| Compound | Space group | System | Functional | Remark | Result | lab value |
|---|---|---|---|---|---|---|
| orthorhombic GeSe | - | free-standing 2D crystal, thickness 1 layer | HSE06 | - | EA 3.16 eV | GeSe (Pnma): electron affinity = 4.27 eV (ionisation energy less the band gap) |
| monoclinic ordered Sn0.5Si0.5O2 | #4 | phosphorus replacing oxygen (P(O)) (site 7 of 8), substituted fraction x = 1/16 | PBE | - | length of lattice vector a 7.637 Å; unit-cell parameter b 7.561 Å; c 7.630 Å; mean shortest interatomic distance from the doping site 2.267 Å; change in cell volume per atom 0.487 % | - |
| RuPt2 | Immm | neutral Pt-on-Ru antisite, 27-atom cell, Pt-rich | MS2 | doubtful: it includes the strain energy of another functional's geometry | energy of formation -0.02 eV | - |
| (11-20)-oriented hexagonal Cd2Y surface | #191 | thickness t = 9.9 Å | PBE | - | work function Φ 4.00 eV | - |
| Ga2TeSe | P-3m1 | sheet, 1 layer | PBE0@PBE | doubtful | EA 3.17 eV | - |
| monoclinic SnZrTe4 | #10 | free-standing 2D crystal, thickness 1 layer | PBE+D3(BJ) | - | work function Φ 5.15 eV | - |
| tetragonal Zr4CN3 | #123 | neutral zirconium vacancy (V(Zr)) (site 2 of 3), +2.4% biaxial (001) strain, 32-atom supercell, elemental reference states | PBEsol | doubtful | energy of formation 5.22 eV | - |
| B2 AlPd | #221 | neutral aluminum antisite on the palladium site (Al(Pd)), 32 atoms per supercell | PBE | - | average outward relaxation of the first-neighbor shell around the defect 0.078 Å; maximum host-atom displacement Δr_max 0.087 Å | - |
| In3PAsSb | Cm | (010) surface, 4.4 Å film | SCAN | - | theoretical band gap 1.64 eV | - |
| monoclinic Al4GaAs3Sb2 | #8 | silicon replacing antimony (Si(Sb)) (site 1 of 2), substituted fraction x = 1/6 | optB88-vdW | - | theoretical electronic gap between occupied and empty levels 0.000 eV | - |
| (110)-oriented tetragonal SiTe2 surface | #122 | thickness t = 15.5 Å | PBE0@PBE | - | theoretical min. direct gap 2.358 eV | - |
| (110)-oriented cubic CoVSi surface | #216 | thickness t = 3.8 Å | r2SCAN | - | work function Φ 4.40 eV | - |
| (11-20)-oriented trigonal SnCdP2 surface | #156 | thickness t = 8.3 Å | WC | - | ionization potential 5.09 eV | - |
| cubic SnZrBa2O6 | #225 | nitrogen replacing oxygen (N(O)), substituted fraction x = 1/24 | PBE | - | ΔE_sub 5.35 eV | - |
| monoclinic TiZnAs2S8 | #5 | free-standing 2D crystal, thickness 1 layer | LDA | doubtful: it includes the strain energy of another functional's geometry | heat of formation -0.40 eV per atom | - |
| tetragonal InAl2SrLiP4 | #111 | - | PBE | doubtful: it includes the strain energy of another functional's geometry | heat of formation -0.54 eV per atom | - |
| NbWSe4 | Cm | - | MACE-MPA-0 (machine-learned potential) | doubtful: it includes the strain energy of another functional's geometry | heat of formation -0.71 eV per atom | - |
| AgSe | F-43m | (110) surface, 19.0 Å film | revPBE+D3(BJ) | - | work function Φ 5.77 eV | - |
| hcp Ni | #194 | - | PBE | doubtful | average v_F 1.948 10⁵ m/s | - |
| Li3Cd | Pm-3m | - | PBE | - | incompressibility 22 GPa | - |
| monoclinic ZnLi2SiGeO6 | #3 | - | PBE | - | heat of formation -2.07 eV per atom | - |
| trigonal SnMgN2 | #156 | - | PBEsol | doubtful | shear modulus (VRH average) 56.58 GPa; Young's modulus (Voigt–Reuss–Hill average) 147.1 GPa; elastic stiffness coefficient c11 214.7 GPa; elastic stiffness coefficient c12 95.94 GPa; elastic stiffness coefficient c13 71.51 GPa; elastic stiffness coefficient c33 200.0 GPa | - |
| orthorhombic CoMgGeO4 | #74 | tin replacing germanium (Sn(Ge)), substituted fraction x = 1/4 | r2SCAN | doubtful: it includes the strain energy of another functional's geometry | ΔE_sub 0.31 eV | - |
| SiCO4 | C2221 | (110) surface, 13.5 Å film | r2SCAN | - | theoretical band gap 3.66 eV | - |
| orthorhombic TiZr2HfN2 | #38 | - | optB88-vdW | doubtful: it includes the strain energy of another functional's geometry | heat of formation -1.49 eV per atom | - |
| rhombohedral SnCdSb2 | #160 | bismuth replacing tin (Bi(Sn)), substituted fraction x = 1/7 | PBEsol | - | length of lattice vector a 4.645 Å; c 22.25 Å; average distance from the dopant site to its 4 nearest neighbors 3.035 Å; change in cell volume per atom 0.882 % | - |
| monoclinic Nb2TiWO8 | #6 | - | PET-OMat-S (machine-learned potential) | - | highest phonon frequency at q = 0 for the cell used in the calculation 686.5 cm⁻¹ | - |
| YLuTaNbO8 | P2 | - | r2SCAN | - | electron band mass 3.86 mₑ | - |
| (100)-oriented α-KHF2 surface | #140 | thickness t = 5.6 Å | PBEsol | - | EA 1.47 eV | - |
| L10 PtNi | #123 | - | r2SCAN | - | magnetic moment per atom 0.62 μ_B/atom | PtNi (disordered, Fm-3m): saturation moment per atom = 0.25 μB (disordered, vibrating sample magnetometer) |
| (100)-oriented tetragonal RhLaSi3 surface | #107 | thickness t = 4.2 Å | rev-vdW-DF2 | - | theoretical band gap 0.00 eV | bulk RhLaSi3 (I4mm): band gap = 0 eV (a metal, no gap) |
| (010)-oriented orthorhombic NbWO4 surface | #65 | thickness t = 3.5 Å | PBEsol | - | electronic DOS in a window of about ±0.2 eV centered on the Fermi energy 0.533 states/eV per atom | - |